Simulation summary

crystal, symmetry, case, functional, remark, volume [A^3/atom], observed
S6SeSn2TaTeV, P3m1, -, rVV10, -, 23.2, -
rutile titania, -, -, PET-OMAD-S (machine-learned potential), -, 10.3, volume 10.41 Å³/atom (diffraction)
Mg5S6Zn, C2/m, -, DFT-r2SCAN, -, 17.3, -
cubic BaNbO3, -, -, r2SCAN+rVV10, -, 14.1, volume 13.18 Å³/atom (diffraction)
Co3NiSi8, Cmmm, -0.8% equibiaxial strain in (001), GFN1-xTB (tight binding), -, 13.8, -
HfO4V, P-4m2, -, DFT-PBE, -, 10.4, -
B2 CoGa, Pm-3m, -4.5% biaxial strain in the (001) plane, LAK, -, 11.7, unstrained CoGa (Pm-3m): volume 11.98 Å³/atom (diffraction)
MoSe8TiW2, Pmm2, -1% equibiaxial strain in (010), GFN1-xTB (tight binding), doubtful: the cell isn't fully relaxed, 18.4, -
AsPPbZn2, P4mm, -, DFT-PBEsol, -, 23.1, -
Ti2SiGe, Pmma, +2% biaxial strain in the (010) plane, SCAN, -, 17.4, -
Cu2O2Sr, I41/amd, -1% equibiaxial strain in (110), PBE+D4, -, 14.8, -
ordered In0.5Al0.5Bi, P-4m2, +1.6% equibiaxial strain in (001), DFT (LDA), -, 34.6, -
As2CoMnSb2, Pm, at 8 GPa, DFT (LDA), -, 16.4, -
face-centered cubic platinum, -, -, DFT (LDA), -, 14.7, volume 15.08 Å³/atom (diffraction)
Hg2PI, R3m, -, DFT-PBE, -, 34.1, -
Ti5NbN6, P-3m1, +1.5% uniaxial strain along [1-100], GFN1-xTB (tight binding), -, 8.6, -
ordered Zr0.5Hf0.5O2, P-4m2, -, PET-OMat-S (machine-learned potential), -, 11.4, -
Ge2Si3Sn, P3m1, +1.5% strain applied along the [1-100] axis, DFT-PBEsol, -, 23.3, -
GeZn2PSb, P4mm, at 1.5 GPa, DFT-PBE, -, 21.8, -
Al3C4HfTa, P-6m2, -0.8% strain applied along the [1-100] axis, SevenNet-l3i5 (machine-learned potential), -, 11.5, -
AlIn2Sb3, P3m1, -, r2SCAN+rVV10, -, 32.7, -
SnGeSi2O8, C2, -2% uniaxial strain along [100], SevenNet-l3i5 (machine-learned potential), -, 16.0, -
YScAl2N4, R-3m, -, PET-MAD-S 1.6 (machine-learned potential), -, 10.6, -
ZrMoN2, P-3m1, -, rev-vdW-DF2, -, 11.1, -
Pb2TiSnO6, P4mm, +2% biaxial strain in the (001) plane, DFT-PBEsol, -, 13.2, -
Ga2LaO6Y, P4/mmm, -, DFT-r2SCAN, -, 11.3, -
iron(II) chloride, P42/mnm, -1.6% equibiaxial strain in (001), PET-OMat-S (machine-learned potential), not the ground state, 20.8, unstrained FeCl2 (R-3m): volume 21.91 Å³/atom (diffraction)
stannite Cu2ZnGeS4, I-42m, -, DFT-PBEsol, -, 18.2, -
O5SnW, I4mm, at 3 GPa, CHGNet 0.3.0 (machine-learned potential), -, 18.4, -
AuCu2, Fd-3m, -, PET-OMat-S (machine-learned potential), -, 13.8, -
CoPd3Se2Te2, P3m1, +1.2% equibiaxial strain in (0001), DFT-PBE, -, 19.6, -
YAl3N4, P3m1, -, DFT-PBEsol, -, 12.1, -